At the PBEsol level, a neutral Sc vacancy (13-fold site) in Sc₂CS in R3m, #160 (28-atom cell, chemical potentials of the pure elements) shows a defect formation energy of 5.6 eV.
According to HSE03, tetragonal strontium titanium trioxide(100) in I4/mcm, #140 (d_slab = 8.3 Å) has a calculated smallest direct gap of 3.644 eV. Experimentally, bulk SrTiO3 (I4/mcm) has a band gap of 3.2 eV (single crystal, 4.2 K, spectroscopic ellipsometry).
At the PBEsol level, PbSnGe₂ in Pmm2, #25 shows a lattice constant a of 4.287 Å, a lattice constant b of 4.414 Å and a lattice constant c of 6.353 Å.
According to PBE, Ga replacing Zn (next to 1 S and 3 Se) in Zn₂SSe in P6₃mc, #186 (site fraction 1/16) has a substitution energy of 1.4 eV.
According to PBE, Ge replacing Si in sinoite (disilicon dinitride oxide) (site fraction 1/12) (remark: doubtful) has a substitution energy of 2.8 eV.
According to PBEsol, NiVSi(110) in F4̄3m, #216 (d_slab = 7.7 Å) has a surface energy of 2.2 J/m².
According to LDA, TaVC₂(101̄0) in R3̄m, #166 (d_slab = 3.5 Å) has a density of states within about 0.2 eV of the Fermi level of 0.587 states/eV per atom.
According to LAK, a 2D form of skippenite (Bi₂Se₂Te) (3-layer stack) has an ionization potential of 5.7 eV.